Computed values

We ran PBE+D3(BJ) on Nb on the Sn site in ZrSnSe4 (P2/m, monoclinic) (1 in every 4 substituted) and found that its lattice constant a is 5.954 Å, its lattice constant b is 3.793 Å, its lattice constant c is 6.561 Å, its mean distance from the doped site to its 6 nearest neighbours is 2.603 Å and its change in volume per atom is -1.825 %.

As measured, ScAuGe (P63mc) has a = 4.308, c = 6.846 Å (X-ray diffraction). We ran PBE on ScAuGe (P63mc, hexagonal) and found that its lattice constant a is 4.365 Å, its lattice constant c is 6.905 Å, its density is 9.170 g/cm³, its mean distance to the nearest neighbour is 2.696 Å and its shortest distance between two atoms is 2.613 Å.

When Pt on the Ir site in A15 Ti3Ir (Pm-3n, cubic) (1 in every 8 substituted) is calculated with PBE, the lattice constant a is 5.020 Å, the mean distance from the doped site to its 12 nearest neighbours is 2.823 Å and the change in volume per atom is 0.224 %.

We ran PBEsol on PtCuSn2 (P-3m1, trigonal) and found that its lattice constant a is 4.114 Å, its lattice constant c is 5.227 Å, its density is 10.75 g/cm³, its mean distance to the nearest neighbour is 2.658 Å and its shortest distance between two atoms is 2.613 Å.

When ZrSnS4 (C2/m) is calculated with rev-vdW-DF2, the lattice constant a is 13.16 Å, the lattice constant b is 3.664 Å, the lattice constant c is 6.441 Å, the density is 4.087 g/cm³, the mean distance to the nearest neighbour is 2.570 Å and the β of the conventional cell is 117.8 °.

In the lab, Ti (P63/mmc) shows a density of 4.5 g/cm³ (wire). In the lab, Ti (fcc, Fm-3m) shows a = 4.116 Å (film, nanostructure, nanocrystalline, ECR plasma sputtered on NaCl, X-ray and electron diffraction). When fcc titanium is calculated with PBE, the lattice constant a is 4.103 Å, the density is 4.602 g/cm³, the mean distance to the nearest neighbour is 2.901 Å and the mean distance from Ti to its 12 nearest neighbours is 2.901 Å.

As measured, Ti2Ga (P63/mmc) has a = 4.514 Å (B8_2 (Ni2In type)). We ran PBEsol on Ti2Ga (P63/mmc, hexagonal) and found that its lattice constant a is 4.480 Å and its lattice constant c is 5.391 Å.

When Au on the Ni site in RuNiAl2 (Fm-3m, cubic) (1 in every 8 substituted) is calculated with PBE, the lattice constant a is 5.934 Å, the mean distance from the doped site to its 8 nearest neighbours is 2.656 Å and the change in volume per atom is 1.841 %.

We ran r2SCAN on YRe2SiC (Cmcm, orthorhombic) and found that its lattice constant a is 3.945 Å, its lattice constant b is 10.86 Å, its lattice constant c is 7.256 Å, its density is 10.71 g/cm³, its mean distance to the nearest neighbour is 2.202 Å and its mean distance from Si to its 6 nearest neighbours is 2.482 Å.

We ran PBEsol on Zn3InGaO6 (R3m, rhombohedral) and found that its lattice constant a is 3.289 Å and its lattice constant c is 41.37 Å.

In the lab, InN (F-43m) shows a = 4.98 Å (cubic, 300 K). We ran PBE on zinc-blende indium nitride and found that its lattice constant a is 5.053 Å.

In experiments on Co (Fm-3m), a = 3.55 Å (fcc, 298 K) and the density is 8.8 g/cm³ (fcc, 298 K). When cobalt (Fm-3m, cubic) is calculated with PBEsol, the lattice constant a is 3.460 Å, the density is 9.454 g/cm³, the mean distance to the nearest neighbour is 2.446 Å and the shortest distance between two atoms is 2.446 Å.